DFT results

[HSE06@PBE] ZnCdSe2 (P-4m2): theoretical widest gap near the Fermi level = 1.704 eV, theoretical gap between filled and empty levels = 1.704 eV; vs measured: ZnCdSe2 (alloy, F-43m): band gap = 2.1 eV (experimental value quoted from Adachi's 2009 compilation)
[PBE] NbTaLi2O6 (Amm2), (010) surface, t_film = 6.6 Å: theoretical smallest direct gap = 4.013 eV
[r2SCAN] Pt2Ga3 (P-3m1), (0001) surface, 15.8 Å film: surface energy = 1.2 J/m²
[r2SCAN] 1H-AlCaSi, (11-20) surface, t_film = 12.6 Å (remark: doubtful: it includes the strain energy of another functional's geometry): surface energy = 1.1 J/m²
[PBE+D3(BJ)] GaAlIn4Se3S3 (Cm): formation energy = -0.6 eV per atom
[PBE] AlTa (R-3m): density of states within about 0.2 eV of the Fermi level = 0.634 states/eV per atom, mean Fermi velocity = 4.724 10⁵ m/s
[LDA] Ta2WVO8 (P2/m): density = 9.281 g/cm³, mean distance to the nearest neighbour = 1.960 Å, lattice constant a = 4.784 Å, lattice constant b = 2.835 Å, lattice constant c = 9.561 Å, β of the conventional cell = 90.30 °
[PBEsol] MoAl5 (P6322), (10-10) surface, 4.2 Å film: surface energy = 2.0 J/m²
[PET-MAD-S 1.6+D3(BJ) (machine-learned potential)] As2S3 (P-1): volume = 25 Å³ per atom; vs measured: volume = 24.42 Å³/atom (diffraction)
[optB88-vdW] TaHfC2 (P4/mmm) (remark: doubtful: it includes the strain energy of another functional's geometry): formation energy = -0.9 eV per atom
[LDA] PtTiSi2 (Pmn21), (100) surface, t_film = 4.0 Å: work function = 4.9 eV
[PBE] antifluorite sodium sulfide, neutral interstitial S, in the sulfur-rich limit, using a cell of 48 atoms (remark: doubtful: it includes the strain energy of another functional's geometry): formation energy = 1.2 eV
[PBEsol] Hf3ZrMoWN6 (R3), neutral Zr vacancy, 48-atom cell, from the pure elements (remark: doubtful: the cell's symmetry or starting geometry may have kept it from a lower structure): formation energy = 2.4 eV
[HSE06] HgZnS2 (P63mc): theoretical smallest direct gap = 1.427 eV
[PBE] alpha-Sn (Fd-3m), (111) surface, 11.5 Å film, hydrogen-capped: work function = 4.6 eV
[LDA] MoAl12 (Im-3), (001) surface, 7.6 Å film: density of states within about 0.2 eV of the Fermi level = 0.391 states/eV per atom